DFT results

BeSc2P2S (P-6m2), at 3 GPa
functional: DFT (r2SCAN)
volume: 20.5 Å³ per atom

SrSnZr2O6 (P4/mmm)
functional: DFT-PBE
volume: 14.6 Å³ per atom

MgCd3ZnTe5 (Cm)
functional: DFT-PBEsol
volume: 32.7 Å³ per atom

InGaO3 (R32)
functional: DFT-PBE
volume: 11.6 Å³ per atom
lab value: InGaO3 (P63/mmc): volume 11.42 Å³/atom (diffraction)

Co3TeF12 (I4/mmm)
functional: PBE+U
volume: 16.0 Å³ per atom

TiTaCo2Al8 (Imm2), +3% biaxial strain in the (001) plane
functional: DFT-PBEsol
volume: 14.8 Å³ per atom

half-Heusler MnNiSb (F-43m)
functional: DFT (r2SCAN)
volume: 17.0 Å³ per atom
lab value: volume 17.23 Å³/atom (diffraction)

CuBiS2 (R-3m)
functional: SevenNet-0 (machine-learned potential)
volume: 20.0 Å³ per atom
lab value: CuBiS2 (Pnma): volume 21.85 Å³/atom (diffraction)